Calculated properties

| crystal | symmetry | experimental value | method | volume per atom [Å^3/atom] |
|---|---|---|---|---|
| MgMnGe2O6 | C2/c | - | r2SCAN+U | 11.4 |
| C12H12N2O3 | P-1, No. 2 | - | r2SCAN+rVV10 | 8.9 |
| C7H7ClN2 | Cc | volume 10.54 Å³/atom (293 K, diffraction) | r2SCAN+rVV10 | 10.0 |
| Ag5PTe2Se4 | Amm2, No. 38 | - | r2SCAN+rVV10 | 24.6 |
| Ba3Pd8Pt | R-3m, No. 166 | - | r²SCAN | 20.4 |
| AgSeO4 | C2/c, No. 15 | - | r²SCAN | 15.5 |
| Na3Li2SbO5 | C2/m | - | r²SCAN | 11.8 |
| NaBeN | Cmce, No. 64 | - | r²SCAN | 10.8 |
| MnPt2Cu | P4/mmm, No. 123 | - | r²SCAN | 14.1 |
| MgGaAl2 | P4/mmm, No. 123 | - | r²SCAN | 17.2 |
| Mo2Co5Ir | Amm2 | - | r²SCAN | 12.1 |
| Sr2Co2O5 | C2 | Sr2Co2O5 (Ima2): volume 13.36 Å³/atom (diffraction) | r2SCAN+U | 13.9 |
| Na3AuH4 | Pmn21, No. 31 | - | r²SCAN | 14.6 |
| C10H10N5O6V | P-1, No. 2 | - | r2SCAN+rVV10 | 10.2 |
| Mg3Ir3Cu2B | P-62m, No. 189 | - | r²SCAN | 13.3 |
| K6WAs4 | P63mc | - | r2SCAN+rVV10 | 33.1 |
| CaFe2B6 | Immm, No. 71 | - | r²SCAN | 8.9 |
| EuMnOS | P63mc, No. 186 | - | r²SCAN | 18.8 |
| PtCu2 | I41/amd, No. 141 | - | r²SCAN | 12.8 |
| FrLiMnSe2 | I-4m2, No. 119 | - | r2SCAN+rVV10 | 27.0 |
| TlCaTiBr6 | C2/c | - | r2SCAN+U+rVV10 | 33.5 |
| LaFeCo3B | P6/mmm | - | r²SCAN | 13.1 |
| KCuFe(PO4)2 | P21/c, No. 14 | volume 12.39 Å³/atom (293 K, diffraction) | r2SCAN+U | 12.5 |
| MgZrPd2Ga2 | P-3m1, No. 164 | - | r²SCAN | 16.9 |